formula  symmetry  case  theory  remark  result  measured
Sr2MgIr4Sb3  P-4m2  Sb-site Sn (5-fold site), 1 in 12  r2SCAN  -  average DOS within approximately ±0.4 eV of the Fermi level 0.473 states/eV per atom  -
ordered CuGa0.5Al1.5  P-4m2  neutral Al vacancy (site 2 of 3), 48-atom cell  r2SCAN  -  average DOS within approximately ±0.4 eV of the Fermi level 0.323 states/eV per atom  -
Pd3NiSe8  C2/m  -  rVV10  -  average DOS within approximately ±0.4 eV of the Fermi level 0.462 states/eV per atom; G_VRH 24.66 GPa; Hill Young's modulus E_H 65.35 GPa; Poisson's ratio (Voigt–Reuss–Hill average) 0.325  -
G-phase Ti6Ni7Al16  -  -  HISS  -  average DOS within approximately ±0.4 eV of the Fermi level 0.238 states/eV per atom  -
ScTiO  P4/nmm  neutral O self-interstitial, 24-atom cell  PBEsol  -  average DOS within approximately ±0.4 eV of the Fermi level 0.692 states/eV per atom  -
PdCu5Zn6  Cmmm  neutral interstitial C atom, 36-atom cell  PBEsol  -  average DOS within approximately ±0.4 eV of the Fermi level 0.274 states/eV per atom  -
WPt  Amm2  Co substituting for Pt (next to 4 Pt and 8 W), 1 in 18  r2SCAN+rVV10  -  average DOS within approximately ±0.4 eV of the Fermi level 0.572 states/eV per atom  -
Sn5Ge7  P3  -  PBEsol  -  average DOS within approximately ±0.4 eV of the Fermi level 0.128 states/eV per atom  -
Pt4NaNi11  P4/mmm  middle pair  r2SCAN+rVV10  -  average DOS within approximately ±0.4 eV of the Fermi level 1.011 states/eV per atom; spin polarization near the Fermi level -69.95 %; net spin magnetic moment per cell 21.04 Bohr magnetons; largest local spin magnetic moment μ_spin 1.016 Bohr magnetons; pair binding energy (negative = bound) -0.241 eV  -
Sr2PdAu5Ga2  P4mm  -  PBEsol  -  average DOS within approximately ±0.4 eV of the Fermi level 0.368 states/eV per atom  -
TaW3S6Se2  Pmm2  Se-site As, 1 in 4  LDA  -  average DOS within approximately ±0.4 eV of the Fermi level 0.285 states/eV per atom  -
HfZr2NbN4  R-3m  C substituting for N (next to 3 Hf and 3 Zr), 25% C  r2SCAN+SOC  -  average DOS within approximately ±0.4 eV of the Fermi level 0.291 states/eV per atom  -
AgCu15Al4  P4/mmm  -  r2SCAN  -  average DOS within approximately ±0.4 eV of the Fermi level 0.300 states/eV per atom  -
PuCl3 (plutonium trichloride)  P63/m  neutral Pu vacancy, 24-atom cell  mTASK  doubtful  average DOS within approximately ±0.4 eV of the Fermi level 0.583 states/eV per atom; spin polarization near the Fermi level 100 %  -
KVF2Cl2  P4/mmm  -  r2SCAN  -  average DOS within approximately ±0.4 eV of the Fermi level 0.318 states/eV per atom; spin polarization near the Fermi level 100 %; largest local spin magnetic moment μ_spin 1.809 Bohr magnetons  -
SrNi2Si2  I4/mmm  neutral Sr vacancy, 25-atom cell  HSE06  -  average DOS within approximately ±0.4 eV of the Fermi level 0.427 states/eV per atom  -
HfZrCN  I-4m2  neutral N vacancy, 32-atom cell  r2SCAN+SOC  -  average DOS within approximately ±0.4 eV of the Fermi level 0.243 states/eV per atom  -
Sr2MgRh4As3  C222  As-site Al (4-fold site), 1 in 9  HSE06  -  average DOS within approximately ±0.4 eV of the Fermi level 0.357 states/eV per atom  -
YbOs2Si2  I4/mmm  -  MS-B86bl  -  average DOS within approximately ±0.4 eV of the Fermi level 0.449 states/eV per atom  -
ScHf4In5  P4/mmm  neutral interstitial N atom, 40-atom cell  r2SCAN+rVV10  -  average DOS within approximately ±0.4 eV of the Fermi level 0.636 states/eV per atom  -
Mg9LaGa3  P-1  Mg-site Pb (12-fold site), 1 in 18  r2SCAN+SOC  -  average DOS within approximately ±0.4 eV of the Fermi level 0.386 states/eV per atom  -
Sr2AgAuBi2  P-4m2  -  HSE06  -  average DOS within approximately ±0.4 eV of the Fermi level 0.055 states/eV per atom; ΔH_mix relative to SrAuBi (F-43m) and SrAgBi (F-43m) 2.526 meV per atom  -
K2LiHgF6  Fm-3m  -  r2SCAN-L  -  average DOS within approximately ±0.4 eV of the Fermi level 0.454 states/eV per atom  -
C15 NbCo2  Fd-3m  Pb substituting for Nb, 1 in 8  HSE06  -  average DOS within approximately ±0.4 eV of the Fermi level 0.792 states/eV per atom  -
PoS2  Fm-3m  -  v2-sregTM  -  average DOS within approximately ±0.4 eV of the Fermi level 0.264 states/eV per atom  -
ScZrCoSi2  C2/m  neutral Co-on-Zr antisite, 30-atom cell  HSE06  -  average DOS within approximately ±0.4 eV of the Fermi level 0.352 states/eV per atom; spin polarization near the Fermi level 8.83 %; net spin magnetic moment per cell 6.68 Bohr magnetons; largest local spin magnetic moment μ_spin 2.071 Bohr magnetons  -
ordered GaP0.5Sb0.5  C2/m  -  PBEsol  -  average DOS within approximately ±0.4 eV of the Fermi level 0.393 states/eV per atom  -
D03 Fe3Ga  -  -  rVV10  -  average DOS within approximately ±0.4 eV of the Fermi level 1.030 states/eV per atom; spin polarization near the Fermi level -32.91 %; largest local spin magnetic moment μ_spin 2.378 Bohr magnetons  ordered moment = 1.7 μB (for Fe)
ScCuB  Cmcm  neutral Sc vacancy, 30-atom cell  r2SCAN  -  average DOS within approximately ±0.4 eV of the Fermi level 0.389 states/eV per atom  -
Pt3Au2  P-3m1  neutral interstitial C atom, 35-atom cell  OFR2  -  average DOS within approximately ±0.4 eV of the Fermi level 0.775 states/eV per atom  -
Mg4Au3Bi  R-3m  neutral interstitial C atom, 32-atom cell  HSEsol  -  average DOS within approximately ±0.4 eV of the Fermi level 0.224 states/eV per atom  -
Mg2La3Ag  C2/m  -  r2SCAN+SOC  -  average DOS within approximately ±0.4 eV of the Fermi level 0.973 states/eV per atom  -